Simulation summary

Ti-Ni compound Ti2Ni in Fd-3m, cubic, -2.4% uniaxial strain parallel to [001] | GGA-PBEsol | average DOS within approximately ±0.4 eV of the Fermi level 1.457 states/eV per atom | strain energy 3.129 meV atom⁻¹ | longitudinal stress in uniaxial tension (+) or compression (−) -2.567 GPa
barium strontium iridium oxide (BaSrIrO4) in I4mm, tetragonal, +2.4% biaxial strain in (001), no Poisson relaxation | vdW-DF-C09 | average DOS within approximately ±0.2 eV of the Fermi level 0.589 states/eV per atom
TaWRh3Cu in R3m, on the lattice of TaWCo3Cu | GGA-PBE | calculated bandgap 0.00 eV
Zn3S2Se in P31m | GGA-PBEsol | enthalpy of formation -0.75 eV per atom
MgHgHF3 in Cmcm, orthorhombic | optB88-vdW | electron effective mass 0.70 m_0
hafnium aluminum carbide (HfAlC2) in R-3m, rhombohedral | SevenNet-0 (machine-learned potential) | C44 89.83 GPa | ν_H 0.284 | isotropic aggregate V_P 6.526 km s⁻¹ | v_t (polycrystal) 3.586 km s⁻¹ | Θ_D (elastic) 533.4 K
Hf3TeSSe4 in Cm, monoclinic | r²SCAN | reciprocal of the direction-averaged inverse hole effective mass 0.263 m_0
ordered Sn0.25Si0.75 in R3m, rhombohedral | HSE06@PBE | calculated bandgap 0.68 eV
InGa3N2Sb2 in Cm, monoclinic | SCAN | average DOS within approximately ±0.2 eV of the Fermi level 0.254 states/eV per atom
rutile stannic oxide in P42/mnm, tetragonal | GGA-PBE | V/N 13.0 Å3/atom [experimental value: volume 11.92 Å³/atom (diffraction)]
Sr2HfSnO6 in I4/m, on the lattice of Sr2TiSnO6 | GGA-PBE | calculated bandgap 4.98 eV
hexagonal boron nitride, sheared by +2.25% between the [11-20] and [1-100] axes | GW (G0W0 from LDA) | calculated smallest direct gap 5.018 eV [experimental value: BN (hexagonal (layered), P63/mmc): smallest direct gap 6.42 eV (film, 300 K, photocurrent excitation spectroscopy)]
La3Ge2N3O4 in I-4m2, tetragonal | GGA-PBEsol | enthalpy of formation -1.89 eV per atom
ordered Na0.25Li1.75O in Cm, monoclinic, biaxial ε_∥ = -0.5%, (010) plane | SevenNet-l3i5+D3(BJ) (machine-learned potential) | V/N 8.6 Å3/atom
titanium vanadium carbide (TiVC2) in R-3m, rhombohedral | GGA-PBE | average DOS within approximately ±0.2 eV of the Fermi level 0.428 states/eV per atom | mean carrier speed at the Fermi energy 4.009 10⁵ m/s
NbW2MoSe8 in P-6m2, -4.5% biaxial strain in the (0001) plane | DFT-LDA | average DOS within approximately ±0.4 eV of the Fermi level 0.270 states/eV per atom
KCu4As2 in R-3m, +1.5% biaxial strain in the (0001) plane | GGA-PBE | lattice constant a 4.202 Å | c-axis length 26.00 Å | ρ 5.552 g cm⁻³ | average distance from each atom to its closest neighbor 2.617 Å | minimum distance from Cu to its nearest neighbors 2.482 Å | longest Cu–neighbour distance in the first coordination sphere 3.105 Å [experimental value: unstrained KCu4As2 (CaCu4P2 type, R-3m): a = 4.12, c = 25.956 Å]
La-Ag compound LaAg2 in Imma, orthorhombic, biaxial ε_∥ = +3%, (010) plane | GGA-PBEsol | average DOS within approximately ±0.2 eV of the Fermi level 0.902 states/eV per atom | strain energy 13.39 meV atom⁻¹ | mean in-plane stress σ_∥ (positive = tensile) 3.112 GPa
barium calcium titanium oxide (BaCaTi2O6) in P4/mmm, tetragonal | GGA-PBE | electron effective mass 0.59 m_0
K3As in Fm-3m | DFT-LDA | lowest optical phonon frequency at Γ (imaginary shown as negative) 70.25 cm^-1
As2Se3 (arsenic selenide), nanosheet | r2SCAN+D3(BJ) | EA 4.34 eV
TiTe2 (titanium ditelluride), nanosheet | rSCAN | workfunction 5.03 eV
lead hafnium titanium oxide (Pb2HfTiO6) in Pmm2, orthorhombic | rVV10+U (remark: doubtful) | reciprocal of the direction-averaged inverse hole effective mass 0.546 m_0
AsTaF8 in Cmmm, orthorhombic | HSE06@PBE | calculated smallest direct gap 4.553 eV
Li2PtP2O7 in Imma, orthorhombic | HSE06@PBE | calculated smallest direct gap 2.582 eV
GaInN2 in P3m1 | HSE | calculated bandgap 1.27 eV [experimental value: In0.5Ga0.5N (alloy, wurtzite, P63mc): band gap 1.75 eV (film, 295 K, optical absorption)]
barium lead molybdenum oxide (Ba2PbMoO6) in P4/mmm, tetragonal | GGA-PBE | magnetization M 0.05 μ_B/atom
Fe-W compound Fe7W in Im-3m, cubic | PW91 | average DOS within approximately ±0.2 eV of the Fermi level 0.599 states/eV per atom | electron spin polarization in an energy window around E_F -0.07 % | largest local spin magnetic moment μ_spin 2.434 μB
WMo3S8 in P-6m2, -2.4% biaxial strain in the (0001) plane | DFT-LDA | V/N 16.2 Å3/atom
Ag-Au-In-Sn compound Ag3Au2InSn2 in Pm, monoclinic, -1.6% uniaxial strain parallel to [001] | r²SCAN | average DOS within approximately ±0.2 eV of the Fermi level 0.300 states/eV per atom | strain energy 0.211 meV atom⁻¹ | longitudinal stress in uniaxial tension (+) or compression (−) -0.266 GPa
rubidium titanium platinum bromide (Rb4TiPtBr12) in P-3m1, trigonal, biaxial ε_∥ = -1.6%, (0001) plane | GGA-PBEsol | strain perpendicular to the (0001) plane 0.521 %
ordered Si0.5Ge0.5O2 in Cmmm, orthorhombic | PBE0@PBE | calculated smallest direct gap 6.133 eV